* In₃Ag₂ (space group #164): AM05 (remark: doubtful: it includes the strain energy of another functional's geometry) formation energy per atom 0.01 eV atom⁻¹
* Zr₃Te₂S (space group #155), neutral Te vacancy (V_Te), 24-atom supercell, referenced to the pure elements: PBEsol (remark: doubtful: it includes the strain energy of another functional's geometry) ΔE_f 4.23 eV
* AuPt(10-10) (space group #166), slab thickness = 4.9 Å: PBEsol mean density of states in a window of roughly ±0.2 eV centred on E_F 0.996 states/eV per atom
* AlP (space group #36): PBEsol a-axis lattice constant 3.864 Å, lattice parameter b 6.686 Å, unit-cell parameter c 6.339 Å, density 2.351 g cm⁻³, mean distance to the closest neighbouring atom 2.366 Å, average distance between P and its 4 nearest neighbours 2.369 Å [measured: AlP (zincblende, F-43m): density = 2.42 g/cm³ (298 K)]
* GeSi₅N₈ (space group #82): HSE06@PBE calculated largest spacing between adjacent energy levels near the Fermi level 5.048 eV, calculated E_LUMO − E_HOMO 5.048 eV
* TiS₂ (space group #122): r2SCAN (remark: doubtful: it includes the strain energy of another functional's geometry) formation energy per atom -1.25 eV atom⁻¹ [measured: TiS2 (P-3m1): formation enthalpy = -407.1 kJ/mol (298 K)]
* TiTaRu2 (space group P4/mmm): r2SCAN mean density of states in a window of roughly ±0.2 eV centred on E_F 0.851 states/eV per atom, avg. Fermi velocity v_F 3.035 10⁵ m/s
* HfGeSi4N8 (space group Pm): PET-MAD-S 1.6+D3(BJ) (machine-learned potential) highest Γ-point phonon frequency of the simulation cell 1093 cm⁻¹
* half-Heusler ZnNiSb, Fe incorporated on the Ni sublattice (Fe_Ni), on 1 of 8 sublattice sites: PBEsol substitutional energy 1.03 eV
* ZnSnPbSe₃ (space group #156), neutral Pb vacancy (V_Pb), 24-atom supercell, referenced to the pure elements: PET-OMAD-S (machine-learned potential) (remark: doubtful: it includes the strain energy of another functional's geometry) ΔE_f 1.05 eV
* Pd₂Mn (space group #62), neutral Mn-on-Pd antisite (Mn_Pd) (site 1 of 2), 24-site supercell, μ_Mn at the Mn-rich limit: PET-OMat-S (machine-learned potential) ΔE_f 0.50 eV
* CuBiOTe (space group P4/nmm): PBEsol a-axis lattice constant 4.000 Å, unit-cell parameter c 9.518 Å, density 9.075 g cm⁻³, mean distance to the closest neighbouring atom 2.486 Å, closest atom–atom distance 2.345 Å [measured: a = 4.042, c = 9.532 Å (powder XRD)]
* Ga₂GeTe(11-20) (space group #160), slab thickness = 4.2 Å: LDA surface energy per unit area 0.53 J/m^2
* SnO2 (space group P3221), (0001) surface, 8.5 Å film: r2SCAN calculated band gap 2.24 eV [measured: bulk SnO2 (rutile, P42/mnm): band gap = 3.62 eV (298 K)]
* VTiHfN₃ (space group #156), O incorporated on the N sublattice (O_N) (next to 3 Hf and 3 Ti), O doping level: 16.7%: r2SCAN mean density of states in a window of roughly ±0.4 eV centred on E_F 0.500 states/eV per atom
* Ga₃AlLa₄O₁₂ (space group #148): PBEsol (remark: doubtful) electron effective mass m* 0.56 mₑ
* BiSbSeTe₂ (space group #160), two-dimensional structure, 1-layer slab: HSE06@PBE (remark: doubtful) ionization energy 5.33 eV
* Al₃Co(111) (space group #221), slab thickness = 10.9 Å: PBEsol surface energy per unit area 0.98 J/m^2
* CaHfO2F2 (space group R3m), (11-20) surface, 3.7 Å film: SevenNet-0 (machine-learned potential) surface energy per unit area 0.62 J/m^2
* Ga₃NPAs (space group #156), S incorporated on the P sublattice (S_P), on 1 of 4 sublattice sites: PBE mean density of states in a window of roughly ±0.4 eV centred on E_F 0.086 states/eV per atom
* CoAl₂Ru(110) (space group #225), slab thickness = 4.1 Å: PBEsol mean density of states in a window of roughly ±0.2 eV centred on E_F 1.640 states/eV per atom
* SnHf₄GeSi₂O₁₆ (space group #115), neutral O vacancy (V_O) (site 1 of 4), supercell size: 24 atoms: PBE mean radial shift ⟨Δr⟩ of the defect's first neighbours (negative if inward) -0.241 Å, largest atomic shift in the host crystal 0.248 Å
* GaNb₂C (space group #194), neutral interstitial H (Hᵢ), supercell size: 32 atoms: LDA mean density of states in a window of roughly ±0.4 eV centred on E_F 0.372 states/eV per atom
* RuTiO₄ (space group #113), neutral Ru vacancy (V_Ru), supercell size: 24 atoms: PBE mean radial shift ⟨Δr⟩ of the defect's first neighbours (negative if inward) 0.139 Å, largest atomic shift in the host crystal 0.218 Å